HISS+SOC gives trigonal AgAt₆Au₂Li₃ (P31m) a computed band gap Eg of 0.83 eV. DD-r²SCANH gives Mg2PN3 (Cmc21) (+2% biaxial strain in the (100) plane) a computed band gap Eg of 5.86 eV. In experiments on unstrained Mg2PN3 (Cmc21), the optical gap is 5.0 eV (at an unstated temperature, by diffuse reflectance spectroscopy). SCAN0 gives trigonal ordered K₁.₅Na₀.₅Mo₀.₅W₀.₅O₄ (P3m1) (+1% axial strain along [11-20] at fixed cross-section) (remark: doubtful: the cells may differ in a second way, such as a distortion that only some of them made, so their differences needn't come from the stated change) a computed band gap Eg of 7.33 eV. WC predicts that trigonal AlBGa₄P₆ (P3m1) has a computed band gap Eg of 0.73 eV. B3LYP predicts that 3R-silver gallium oxide has a computed band gap Eg of 2.42 eV. In experiments on AgGaO2 (R-3m), the band gap is 2.5 eV (3-layer polytype, powder, diffuse reflectance). LDA gives tetragonal PtTi₄Zn (P4/mmm) a computed band gap Eg of 0.00 eV. HSE06 predicts that tetragonal AgGaMn₂Se₄ (I-42m) (remark: not the ground state) has a computed band gap Eg of 1.53 eV. HSE06 gives orthorhombic BiO₄Sc (Cmmm) a computed band gap Eg of 1.68 eV.